First-principles data

Within r2SCAN+rVV10, S1 Se3 Sn6 Te2 (space group C2/m) is found to have an enthalpy of formation of -0.38 eV per atom. Within DFT (PBEsol), O3 Rh2 (space group R-3c) (+0.5% biaxial strain in the (10-10) plane) (remark: doubtful) is found to have a conduction-band effective mass of 2.78 m0. HfTi2C3 (space group I4/mmm) was studied in DFT (PBE), where its calculated E<sub>g</sub> equals 0.00 eV. Within DFT (PBE), Ba3 O9 Sn1 Ti2 (space group Cmmm) (+1% biaxial strain in the (001) plane) is found to have a distance from oxygen to the furthest atom in its first coordination sphere of 2.130 Å and a perpendicular strain ε<sub>⊥</sub> along the (001) normal of -0.693 %. Within DFT-LDA, C3 Ge1 Ta4 (space group P-43m) (+1% uniaxial strain along [001]) is found to have a mean atomic volume of 15.6 A^3/atom. O4 Si1 Sn1 (space group Cc) (-1% uniaxial strain along [100]) was studied in DFT (PBE), where its distance from silicon to the furthest atom in its first coordination sphere equals 1.640 Å and its average transverse strain equals 0.471 %. Within revPBE, Co4 Ge1 Si3 (space group R3) is found to have an enthalpy of formation of -0.42 eV per atom. Fe5 Ni3 (space group C222) was studied in DFT (PBEsol), where its enthalpy of formation equals 0.03 eV per atom. anatase-type ZrO<sub>2</sub> (+1% biaxial strain in the (001) plane) was studied in DFT (PBEsol), where its E<sub>strained</sub> − E<sub>unstrained</sub> equals 2.121 meV per atom and its mean in-plane stress σ<sub>∥</sub> (positive = tensile) equals 2.544 GPa. Al3 As1 Sb2 (space group Imm2) was studied in revPBE, where its longitudinal sound speed in the polycrystalline material equals 4.965 km s⁻¹, its isotropic aggregate V<sub>S</sub> equals 2.891 km s⁻¹ and its Debye temperature from elastic constants equals 312.9 K. Al3 O6 Y1 (space group C2/m) was studied in r2SCAN meta-GGA, where its calculated E<sub>g</sub> equals 5.33 eV. Bi1 Li1 O6 Sn1 Ti1 (space group R3) was studied in PET-OMat-S (machine-learned potential), where its mean atomic volume equals 12.4 A^3/atom. Within r2SCAN meta-GGA, Hf1 La1 N1 O2 (space group Pmma) (at 3 GPa) is found to have a mean atomic volume of 13.8 A^3/atom. Within DFT-LDA, rutile TiO2 (space group P42/mnm) (+3.6% biaxial strain in the (001) plane) is found to have a mean atomic volume of 10.6 A^3/atom. In experiments on unstrained TiO2 (P42/mnm), the volume is 10.39 Å³/atom (diffraction). Cr1 Mo1 N5 W3 (space group P3m1) was studied in SevenNet-l3i5 (machine-learned potential), where its bulk modulus equals 352 GPa. Gd1 Ge2 Ru2 (space group I4/mmm) (-1% biaxial strain in the (001) plane) was studied in DFT (PBEsol), where its net magnetization equals 1.41 μ_B/atom. In the lab, unstrained Gd1 Ge2 Ru2 (I4/mmm) shows a saturation moment per atom of 1.4 μB (in a saturating field, 2 K, vibrating-sample magnetometry). Within optB88-vdW, SnPtS3Se (space group P3m1) (-0.8% biaxial strain in the (0001) plane) is found to have a mean atomic volume of 22.2 A^3/atom. Within revPBE, Ge2 Na1 O6 Y1 (space group P4/mmm) (at 4 GPa) is found to have a harmonic mean of the directional hole effective masses of 1.769 m0. Within HSEsol, Al5 As2 P3 (space group R3m) (on the lattice of Ga5P3As2) is found to have a calculated E<sub>g</sub> of 1.96 eV. Ir1 Ru3 (space group Pmm2) was studied in DFT (PBEsol), where its mean atomic volume equals 13.5 A^3/atom. TaMoN2 (space group P-3m1) (+1.6% biaxial strain in the (10-10) plane, other dimensions held) was studied in DFT (PBE), where its density of states within about 0.2 eV of the Fermi energy equals 0.425 states/eV per atom, its mean carrier speed at the Fermi energy equals 5.794 10⁵ m/s, its E<sub>strained</sub> − E<sub>unstrained</sub> equals 13.54 meV per atom and its mean in-plane stress σ<sub>∥</sub> (positive = tensile) equals 12.29 GPa. Within DFT-LDA, V3Au (space group Pm-3n) (on the lattice of V3Co) is found to have a net magnetization of 0.00 μ_B/atom. SnGeSi2O8 (space group Pmmm) (+3% biaxial strain in the (001) plane) was studied in DFT (PBEsol), where its conduction-band effective mass equals 0.25 m0. trigonal Te was studied in rSCAN (remark: doubtful: it relaxed to a cell whose proportions differ from the given one's by over 8%; without LO-TO splitting), where its maximum zone-center phonon frequency (no LO-TO splitting) equals 142 1/cm. When it is measured, the highest zone-centre phonon is 142 cm⁻¹ (crystalline tellurium, Raman scattering).